Computed values

MgCdIn4O8 (space group R3m) | DFT-r2SCAN | lattice constant a 6.428 Å | lattice constant c 15.59 Å
HfNb2Mo8 (space group C2/m) | DFT-r2SCAN | lattice constant a 16.36 Å | lattice constant b 3.197 Å | lattice constant c 7.160 Å | density 10.41 g/cm³ | mean distance to the nearest neighbour 2.730 Å | β of the conventional cell 105.3 °
HfZr2Ti5N4 (space group Pmm2), Sn substituting for Ti (site 4 of 4), 1 in 15 | DFT-r2SCAN | lattice constant a 3.151 Å | lattice constant b 7.345 Å | lattice constant c 7.229 Å | mean distance from the doped site to its 3 nearest neighbours 2.464 Å | change in volume per atom 1.506 %
Au2Ag3 (space group I4/mmm), Ni_Ag center (next to 4 Ag and 8 Au), on 1 of 15 sublattice sites | DFT-r2SCAN | lattice constant a 2.880 Å | lattice constant c 20.58 Å | mean distance from the doped site to its 12 nearest neighbours 2.835 Å | change in volume per atom -1.502 %
A15 trichromium silicide, Co_Cr center, on 1 of 24 sublattice sites | DFT-r2SCAN | lattice constant a 4.470 Å | mean distance from the doped site to its 14 nearest neighbours 2.600 Å | change in volume per atom -0.179 %
V4AlC2 (space group Cmcm) | DFT-r2SCAN | lattice constant a 3.034 Å | lattice constant b 9.913 Å | lattice constant c 10.49 Å
Pt2Te3 (space group R-3m) | r2SCAN+D3(BJ) | lattice constant a 4.012 Å | lattice constant c 51.32 Å; vs expt.: a = 4.003, c = 50.89 Å (diffraction)
Ni13Al3 (space group Amm2) | DFT-PBEsol | lattice constant a 5.055 Å | lattice constant b 8.014 Å | lattice constant c 8.560 Å
Ti3AuH3 (space group Pm-3n), Mo substituting for Ti, 1 in 12 | DFT-r2SCAN | lattice constant a 5.267 Å | mean distance from the doped site to its 4 nearest neighbours 1.827 Å | change in volume per atom -0.132 %
corundum-type titanium(III) oxide, Fe_Ti center, on 1 of 16 sublattice sites | DFT-r2SCAN | lattice constant a 5.088 Å | lattice constant c 13.78 Å | mean distance from the doped site to its 6 nearest neighbours 2.091 Å | change in volume per atom -0.159 %
Ta2NbVO10 (space group Amm2) | DFT-HSE06 | lattice constant a 7.004 Å | lattice constant b 7.041 Å | lattice constant c 9.217 Å
La5Ag2Sb (space group I4/mcm) | DFT-r2SCAN | lattice constant a 8.594 Å | lattice constant c 13.50 Å
ordered HfS0.25Se1.75 (space group Pm) | r2SCAN+D3(BJ) | lattice constant a 6.466 Å | lattice constant b 3.739 Å | lattice constant c 12.36 Å
Zr3Ti2Ir3 (space group P6_3/mcm), Fe_Ir center, 8.33% Fe doping | DFT-r2SCAN | lattice constant a 7.863 Å | lattice constant c 5.293 Å | mean distance from the doped site to its 11 nearest neighbours 2.783 Å | change in volume per atom -0.700 %
TiTa2Te4 (space group C2/m) | DFT-PBEsol | lattice constant a 14.80 Å | lattice constant b 3.581 Å | lattice constant c 6.703 Å | density 9.442 g/cm³ | mean distance to the nearest neighbour 2.752 Å | β of the conventional cell 114.3 °
In2Sb2S3Te3 (space group R3m), P_S center (site 3 of 3), on 1 of 12 sublattice sites | r2SCAN+D3(BJ) | lattice constant a 4.042 Å | lattice constant c 57.53 Å | mean distance from the doped site to its 3 nearest neighbours 2.566 Å | change in volume per atom -0.267 %
GdScO3 (space group Pnma), Er substituting for Gd, 1 in 8 | DFT-PBEsol | lattice constant a 5.710 Å | lattice constant b 7.893 Å | lattice constant c 5.437 Å | mean distance from the doped site to its 8 nearest neighbours 2.471 Å | change in volume per atom -0.352 %
TaNbWMo (space group Cmmm) | DFT-r2SCAN | lattice constant a 6.450 Å | lattice constant b 12.90 Å | lattice constant c 3.225 Å | density 13.71 g/cm³ | mean distance to the nearest neighbour 2.789 Å | mean distance from Nb to its 8 nearest neighbours 2.790 Å; vs expt.: TaNbWMo (bcc, Im-3m): density = 13.7 g/cm³
Pt7NiSi8 (space group Pm), Ga substituting for Pt (site 7 of 7), 1 in 14 | DFT-r2SCAN | lattice constant a 5.459 Å | lattice constant b 3.624 Å | lattice constant c 12.05 Å | mean distance from the doped site to its 10 nearest neighbours 2.777 Å | change in volume per atom 1.367 %
TaPd2 (space group Immm), Ga_Pd center, on 1 of 18 sublattice sites | DFT-r2SCAN | lattice constant a 2.846 Å | lattice constant b 3.887 Å | lattice constant c 8.422 Å | mean distance from the doped site to its 12 nearest neighbours 2.803 Å | change in volume per atom -0.028 %
Cu3Ga3SiSe8 (space group P-4) | DFT-r2SCAN | lattice constant a 5.611 Å | lattice constant c 10.69 Å
Zr6C3N2 (space group C2/m) | DFT-r2SCAN | lattice constant a 5.736 Å | lattice constant b 9.912 Å | lattice constant c 5.700 Å
Ag2CdSnS3Se (space group Cm), Co_Ag center, on 1 of 8 sublattice sites | DFT-r2SCAN | lattice constant a 8.267 Å | lattice constant b 8.146 Å | lattice constant c 7.184 Å | mean distance from the doped site to its 4 nearest neighbours 2.336 Å | change in volume per atom -1.659 %
CaScTiPt2 (space group I-4m2) | DFT-r2SCAN | lattice constant a 4.408 Å | lattice constant c 10.91 Å